Crystal, Symmetry, Case, Method, Remark, Result, measured
monoclinic In3GaSe3S, #8, -, r2SCAN0, -, computed direct band gap 2.204 eV, -
rhombohedral K2NaYI6 (potassium sodium yttrium iodide), #146, -, DFT-PBEsol, -, bulk modulus 13 GPa, -
tetragonal In3GaAs4 (indium gallium arsenide), #115, +1.5% biaxial strain in the (110) plane, DFT (LDA), -, ΔE vs. the undeformed cell 2.899 meV/atom; average in-plane stress (tensile positive) 1.186 GPa, -
cubic intermetallic Nb2MoAu, #225, -, RPA@r2SCAN, -, formation energy 0.1 eV/atom, -
ZrRhP, F-43m, -, DFT (r2SCAN), -, mean atomic volume 18 Å³/atom, -
rhombohedral AuCrS2 (gold chromium sulfide), #166, +2% biaxial strain in the (10-10) plane, hybrid DFT (HSE06), -, unit-cell edge length a 3.529 Å; c-axis length 21.70 Å; calculated density 6.543 g/cc; average distance from each atom to its closest neighbor 2.355 Å; d_min(Cr–first shell) 2.409 Å; maximum first-shell Cr–neighbour separation r_max 2.430 Å, "unstrained AuCrS2 (R-3m): a = 3.502, c = 21.531 Å (powder X-ray diffraction)"
TaTi3C2, Pm, -, N12, -, D(E) averaged from about 0.2 eV below to about 0.2 eV above E_F 0.691 states/eV per atom, -
Au2BrI, P-421m, -0.5% uniaxial strain along [110], rVV10, -, lowest optical phonon frequency at Γ (imaginary shown as negative) 20.47 cm^-1, -
Ba2ZnSn, Fm-3m, -, PBEsol+D3(BJ), -, mean atomic volume 33 Å³/atom, -
SrMgO2, P4/nmm, -, rigid-ion Morse (force field), -, mean atomic volume 14 Å³/atom, -
trigonal GaAlPSb, #156, -, r2SCAN+rVV10, -, computed direct band gap 0.651 eV, -
ZrPSe, Immm, -, PET-OMat-S (machine-learned potential), without LO-TO splitting, top zone-centre optical mode 304 cm^-1, -
ZrTi2O, Cmmm, -, hybrid DFT (HSE06), -, mean atomic volume 15 Å³/atom, -
tetragonal Lu2CrO6 (lutetium chromium oxide), #121, -, hybrid DFT (HSE06), -, mean atomic volume 13 Å³/atom, -
rhombohedral RbKBaSnI6, #146, -, r2SCAN+SOC, -, mean atomic volume 50 Å³/atom, -
orthorhombic InSbS3, #36, +2.4% uniaxial strain along [010], r2SCAN+D3(BJ), doubtful, maximum first-shell S–neighbour separation r_max 3.037 Å, -